Compound & Symmetry & System & Method & Result & lab value \\
\hline
Sr2LuNbO6 & P21/c & - & r2SCAN & cell parameter a 5.774 Å; cell parameter along the b axis 5.826 Å; c 10.00 Å & a = 5.781, b = 5.81 Å (powder, synchrotron X-ray diffraction, on the paper's own axes) \\
In3Te2 & - & (11-20) film, about 9 Å thick & PBEsol & cell parameter a 7.479 Å; cell parameter along the b axis 9.521 Å; nearest-neighbor distance averaged over all atoms 2.970 Å; out-of-plane distance between the outermost atoms 6.911 Å & - \\
Sr2SnO4 & P42/ncm & Zn substituting for Sn, 1 in 4 & r2SCAN & cell parameter a 5.710 Å; c 12.55 Å; avg. dopant–NN distance (6 neighbors) 2.023 Å; volume change per atom -1.806 % & - \\
HfNiSb & Pmma & - & r²SCAN+D3(BJ) & cell parameter a 4.011 Å; cell parameter along the b axis 3.168 Å; c 9.633 Å; ρ_calc 9.740 g/cc; nearest-neighbor distance averaged over all atoms 2.557 Å; nearest-neighbor distance averaged over Sb atoms 2.595 Å & - \\